Cu₃Co₇ [P3m1], Ni on the Co site (site 7 of 7), dopant: Ni, 14.3% by PBEsol -> density of electronic states g(E) within roughly 0.4 eV on either side of the Fermi level 0.859 states/eV per atom, spin polarization P close to the Fermi level -56.50 %, net magnetic moment of the simulation cell (spin only) 10.29 μ_B, maximum local spin moment 1.687 μ_B
AlMo₂C [R3m] by PBEsol -> incompressibility 206 GPa
Ba2LaRuO6 [P-1], Si substituting for Ru, 1 in 4 by r²SCAN (remark: not the ground state) -> net magnetic moment of the simulation cell (spin only) 8 μ_B, maximum local spin moment 1.699 μ_B
ordered Hf₀.₇₅Zr₀.₂₅SeH₂ [R3m] by HSE06 -> energy of mixing ΔE_mix (reference states: HfSeH₂ and ZrSeH₂, both in space group R3m) -0.426 meV atom⁻¹
thallium monotelluride [C2/c] by PBEsol (remark: doubtful) -> density of electronic states g(E) within roughly 0.4 eV on either side of the Fermi level 0.288 states/eV per atom
Pt₄Ta [I4/m], (001)-oriented surface, 11.7 Å thick film by r²SCAN -> computed VBM–CBM gap 0.00 eV
cubic perovskite SrFeO3 [Pm-3m], Sb substituting for Fe, 1 in 7 by r²SCAN -> density of electronic states g(E) within roughly 0.4 eV on either side of the Fermi level 0.136 states/eV per atom, spin polarization P close to the Fermi level 23.35 %, net magnetic moment of the simulation cell (spin only) 24.98 μ_B, maximum local spin moment 3.467 μ_B
orthorhombic perovskite sodium iron trifluoride by SevenNet-l3i5 (machine-learned potential) -> atomic volume 12.7 Å³/atom; vs expt.: NaFeF3 (Cmcm): volume 11.95 Å³/atom (300 K, diffraction)
SnAs, (100) film, about 8 Å thick by HSE06 -> computed VBM–CBM gap 0.00 eV
AgSeO₃, neutral Se vacancy in a sheet, relative to the pure elements, supercell of 20 atoms by MACE-MPA-0 (machine-learned potential) -> defect formation enthalpy ΔH_f 4.49 eV
Cu₂SrSi₂ [I4/mmm], Pt on the Cu site, 1-in-10 replacement by r²SCAN -> density of electronic states g(E) within roughly 0.4 eV on either side of the Fermi level 0.337 states/eV per atom
Heusler Fe₂MnSi by WC -> density of electronic states g(E) within roughly 0.4 eV on either side of the Fermi level 0.807 states/eV per atom, spin polarization P close to the Fermi level 85.24 %, maximum local spin moment 2.346 μ_B
ZrNbN2 [P63mc], neutral H interstitial, 32-atom cell by vdW-DF2 -> density of electronic states g(E) within roughly 0.4 eV on either side of the Fermi level 0.391 states/eV per atom
Nb6CuP2 [P-62m] by MACE-MPA-0 (machine-learned potential) -> C44 85.31 GPa, VRH Poisson's ratio 0.356, polycrystalline P-wave velocity 6.026 km s⁻¹, polycrystalline transverse sound velocity 2.852 km s⁻¹, elastic Debye temperature θ_D 380.6 K
AgCrO3F [C2/m] by r²SCAN+rVV10 -> atomic volume 13.7 Å³/atom
In₄Ag₃Ba [P4/mmm], Al on the In site, dopant: Al, 25% by HSE12s -> density of electronic states g(E) within roughly 0.4 eV on either side of the Fermi level 0.400 states/eV per atom
PtTiHf₂S₈ [P2/m] by rev-vdW-DF2 -> formation energy -1.30 eV per atom
PtZr₂Mg [P4mm], (110)-oriented surface, 4.7 Å thick film by HSE06 -> workfunction 3.58 eV
Ru₂LaGeP [I4mm], (100)-oriented surface, 6.2 Å thick film by SG4 -> workfunction 3.91 eV
MgCaF₄, thin (001)-oriented layer, approximately 8 Å thick, indexed in the ordered unit cell, with Br on the outermost F sites by r²SCAN -> ionization potential 7.37 eV
L21 AlCo₂Mn, vanadium on the Mn site, 1-in-8 replacement by r²SCAN (remark: doubtful) -> density of electronic states g(E) within roughly 0.4 eV on either side of the Fermi level 0.607 states/eV per atom, spin polarization P close to the Fermi level 30.79 %, net magnetic moment of the simulation cell (spin only) 30.49 μ_B, maximum local spin moment 3.032 μ_B
MnFe2Al [I4/mmm], Zn substituting for Al, 1 in 8 by PBEsol -> substitutional energy 1.49 eV
ZnRh₉Nb₂ [P4/mmm], Ti on the Nb site, dopant: Ti, 25% by v2-sregTM -> density of electronic states g(E) within roughly 0.4 eV on either side of the Fermi level 0.837 states/eV per atom
Ni₅PtCo [R3m], (112̄0)-oriented surface, 5.1 Å thick film by PBEsol -> density of electronic states g(E) within roughly 0.2 eV on either side of the Fermi level 1.724 states/eV per atom, spin polarization P close to the Fermi level -77.93 %, maximum local spin moment 1.934 μ_B
ordered Mg₀.₂₅Zn₀.₇₅SiN₂ [C2] by G0W0+BSE -> refractive index at 589 nm including excitonic effects 2.284
VZrN₂ [P4/mmm] by PBEsol+DMFT -> largest screened d-shell local moment in the paramagnetic phase 2.361 μ_B, max. instantaneous d moment 2.645 μ_B
ordered In₀.₄Al₀.₆P₀.₂Sb₀.₈ [Imm2], As on the Sb site (site 2 of 4), 1-in-20 replacement by HSE06 -> computed largest spacing between adjacent energy levels near the Fermi level 0.940 eV, computed E_gap (HOMO-LUMO) 0.940 eV
dinickel boride [Fm3̄m] by r²SCAN -> density of electronic states g(E) within roughly 0.4 eV on either side of the Fermi level 0.393 states/eV per atom
AlPt₂ [Pnma], Ga on the Pt site (site 1 of 2), 1-in-16 replacement by r²SCAN+rVV10 (remark: doubtful: it includes the strain energy of another functional's geometry) -> substitutional energy 0.27 eV
Mn6ZnGeN2 [P4/mmm], Co substituting for Zn, 1 in 4 by r²SCAN (remark: doubtful) -> substitutional energy -0.21 eV
IrCr [P4/mmm], (110)-oriented surface, 9.3 Å thick film by TASK (remark: doubtful: the run may have ended in a false, metastable or unconverged electronic or spin state) -> workfunction 4.41 eV
WSi4C5 [R3m] by r²SCAN -> density of electronic states g(E) within roughly 0.4 eV on either side of the Fermi level 0.193 states/eV per atom